Simulation summary

crystal	symmetry	method	remark	result	experiment
BiSeI (bismuth selenide iodide)	No. 62	GGA-PBE	it relaxed far from the starting structure	lattice constant a 8.825 Å; lattice constant b 4.253 Å; lattice constant c 12.113 Å	a = 8.697, b = 4.221, c = 10.574 Å (293 K, diffraction, on the paper's own axes)
CuCd(SeO3)2	P21/c	r²SCAN	-	lattice constant a 7.495 Å; lattice constant b 10.497 Å; lattice constant c 7.285 Å; cell angle β 93.77 degrees	-
Be (beryllium)	No. 194	r²SCAN	-	lattice constant a 2.265 Å; lattice constant c 3.565 Å	a = 2.286, c = 3.584 Å (hcp, 298 K, average of several determinations, x-ray diffraction)
mullite-type Mn2BiO5	-	revPBE+D3	D3 may have made this false	lattice constant a 7.506 Å; lattice constant b 8.605 Å; lattice constant c 5.748 Å	a = 7.53, b = 8.528, c = 5.754 Å (orthorhombic Pbam, phase P1 (magnetic ground state), 10 K, synchrotron powder XRD, on the paper's own axes)
Heusler Ru2TiSn	Fm-3m	MS2	-	lattice constant a 6.222 Å	-
K2Mg(CO3)2 (dipotassium magnesium dicarbonate)	No. 166	GGA-PBEsol	-	lattice constant a 5.151 Å; lattice constant c 17.221 Å	a = 5.155, c = 17.31 Å (298 K, synchrotron powder XRD)
ZrSiS (zirconium silicon sulfide)	No. 129	revPBE	-	lattice constant a 3.568 Å; lattice constant c 8.192 Å	a = 3.544, c = 8.055 Å (diffraction)
rutile iridium dioxide	-	BEEF-vdW	-	lattice constant a 4.551 Å; lattice constant c 3.194 Å	a = 4.498, c = 3.154 Å (tetragonal)